r²SCAN run on HfNi6Si6 (space group P6/mmm), (10-11) surface, 11.1 Å film finished: E_surf = 1.78 J/m^2
PBEsol run on Ca2GaAl2 (010) (space group C2/m), 6.7 Å film finished: E_surf = 0.95 J/m^2
PET-MAD-S 1.6 (machine-learned potential) run on Ag2SnFCl5 (space group I4mm) finished: highest Gamma-point phonon wavenumber of the calculated cell = 579.1 cm^-1
rVV10 run on Bi4Sb2Se3Te6 (space group P3m1), neutral Bi vacancy defect (VBi) (site 1 of 4), 45-atom cell, from the pure elements finished: E_form = 2.65 eV
LDA run on NiAu2, (001) thin film, about 13 Å thick finished: DOS near EF (about ±0.2 eV) = 0.935 states/eV per atom, spin polarisation near the Fermi level = -35.52 %, largest on-site spin moment = 0.254 μB
WC run on TiSbSe (space group Immm) finished: DOS near EF (about ±0.4 eV) = 0.363 states/eV per atom
r²SCAN run on Sc2HfRu3 (space group P4/mmm), (101) surface, 6.0 Å film finished: DOS near EF (about ±0.2 eV) = 0.564 states/eV per atom
HSEsol run on Na3Ca2TaO6 (001) (space group Fddd), 14.6 Å film finished: theoretical lowest direct band-gap energy E_dir = 3.919 eV
r²SCAN run on In2GaP3 (space group Cm), Si atom occupying a P lattice site (SiP) (site 1 of 6), 5.56% Si finished: cell parameter a = 15.08 Å, b lattice parameter = 4.062 Å, lattice parameter c = 9.746 Å, avg. dopant–NN distance (4 neighbors) = 2.465 Å, volume change per atom = 0.350 %
HSE06 run on SrCa4Ag2 (100) (space group P2_1/m), 7.7 Å film finished: theoretical Eg = 0.00 eV
PET-OMat-S+D3(BJ) (machine-learned potential) run on Hf4ZrSSe9 (space group P3m1), neutral antisite Zr on the Hf sublattice (ZrHf) (site 2 of 4), 45-atom cell, from the pure elements finished: E_form = -0.01 eV
HISS run on InGaAlP3 (110) (space group Cmc2_1), 11.6 Å film finished: theoretical lowest direct band-gap energy E_dir = 2.850 eV
HSE06 run on Ti2NbRuAl4 (space group Pmmm), W substituting for Nb, 1 in 4 (remark: doubtful: it includes the strain energy of another functional's geometry) finished: substitution energy E_sub = 0.89 eV
HSE06 run on HfTi2N (100) (space group Cmmm), 11.4 Å film finished: theoretical Eg = 0.00 eV
HSE06 run on RbWBr6 (space group R-3m) (remark: doubtful: a missing or small moment may come from starting with too little spin, or none) finished: theoretical Eg = 0.00 eV
r²SCAN run on Mn4FeNi15 (space group P4/mmm), Al atom occupying a Ni lattice site (AlNi) (site 1 of 6), 3.33% Al finished: DOS near EF (about ±0.4 eV) = 0.561 states/eV per atom, spin polarisation near the Fermi level = -32.66 %, net spin magnetic moment per cell = 54.24 μB, largest on-site spin moment = 3.655 μB
PBEsol run on body-centered cubic W finished: theoretical Eg = 0.00 eV [expt.: band gap 0 eV (a metal, no gap)]
r2SCAN+D3(BJ) run on BaZnO2 (100) (space group Pna2_1), 15.8 Å film finished: ionisation energy = 2.58 eV
r²SCAN run on Sn2GeTe4 (space group C2/m) finished: Debye temperature ΘD from the average sound velocity = 171.7 K
LDA run on Rb3RhH6 (space group Fm-3m), Ba atom occupying a Rb lattice site (BaRb) (6-fold site), 1 in 12 (remark: doubtful: it includes the strain energy of another functional's geometry) finished: substitution energy E_sub = 0.91 eV
r²SCAN run on SrMg5Pd2 (space group Immm) finished: mean atomic volume = 22.9 A^3/atom
r²SCAN run on Zr10Ga6C (space group P-31m), Ti substituting for Zr (site 3 of 3), 10% Ti finished: cell parameter a = 8.067 Å, lattice parameter c = 5.719 Å, mean separation between the doped site and its nearest neighbour (NN) = 2.138 Å, volume change per atom = -1.553 %
TM run on L12 NbRh3, Ta atom occupying a Rh lattice site (TaRh), 16.7% Ta finished: DOS near EF (about ±0.4 eV) = 0.656 states/eV per atom
HSE06+D3(BJ) run on SiSe2 (space group P2_1/c) finished: theoretical maximum gap around the Fermi energy = 3.211 eV, theoretical occupied-unoccupied gap = 3.211 eV [expt.: SiSe2 (phase not stated): band gap 2.4 eV]